Fe4Co3As [Im-3m] | r2SCAN | cell volume per atom 11.8 Å3/atom
NaBeP [P4/nmm] | r2SCAN (remark: without LO-TO splitting) | top zone-centre optical mode 600 cm^-1
Ba2MnFeO6 [P-3m1] | r2SCAN+U | calculated bandgap 0.00 eV
β-B2O3 [Cmc21] | DD-r2SCANH | DD-r2SCANH minimum direct gap minus fundamental gap 0.22 eV
orthorhombic BaSiO3 | r2SCAN | net spin moment 0.00 Bohr magnetons per atom
PbF4 [P4/nbm] | r2SCAN+rVV10 | net spin moment 0.00 Bohr magnetons per atom
RbCaF3 [Pm-3m] | HSE06 | calculated bandgap 8.68 eV; vs expt.: band gap = 10.8 eV (perovskite, impurity luminescence excitation spectrum)
Mn3Rh4Bi [R-3m], transition: Curie | r2SCAN linear response, mean field | MFA Curie temperature from linear-response Jij 688 K
M-type LuTaO4 [C2/c] | r2SCAN | cell volume per atom 11.9 Å3/atom; vs expt.: LuTaO4 (P2/c): volume = 11.92 Å³/atom (diffraction)
U3Co3Sb4 [I-43d] | r2SCAN | ΔEf -0.48 eV per atom
Fe2O(PO4) [C2/c] | r2SCANh | band gap calculated with the r2SCANh hybrid functional 0.35 eV
CdI2-type VI2 [P-3m1] | r2SCAN+U+rVV10 | calculated minimum direct energy gap 2.86 eV
ScMoBr6 [Pmma] | r2SCAN+U | net spin moment 0.00 Bohr magnetons per atom
cubic double perovskite Ba2LuOsO6 | r2SCAN | energy cost of O2 loss 5.62 eV per molecule | first-step weight loss due to O2 release 5.4 %
RaAg2Si2 [I4/mmm] | r2SCAN | ΔEf -0.15 eV per atom
YNi2Si [P6_3/mmc] | r2SCAN | cell volume per atom 15.8 Å3/atom
Pb2ZnTeO6 [R-3] | HSE06 | calculated minimum direct energy gap 3.50 eV
Y(IO3)2Cl [P-6m2] | r2SCANh | calculated minimum direct energy gap 3.73 eV | volumetric mass density 2.45 g/cm3 | formation energy ΔEcp relative to the most competing phases 162 meV/atom
ZrNbP [P63mc] | r2SCAN | net spin moment 0.00 Bohr magnetons per atom
TlNbF3 [Pm-3m] | r2SCAN | net spin moment 0.00 Bohr magnetons per atom
CoZnGa2 [P-42_1m] | PBE | volumetric mass density 6.88 g/cm3 | formation energy ΔEcp relative to the most competing phases 11 meV/atom | cohesive energy 3.06 eV per atom
LaMgPd [P-62m] | r2SCAN | volumetric mass density 6.21 g/cm3 | cohesive energy 3.91 eV per atom | density of states at the Fermi energy 0.72 per eV per atom
Ra2SrMoO6 [I4/m] | r2SCAN | net spin moment 0.00 Bohr magnetons per atom
Ba2GeAs2 [P21/c] | HSE06 | calculated minimum direct energy gap 1.18 eV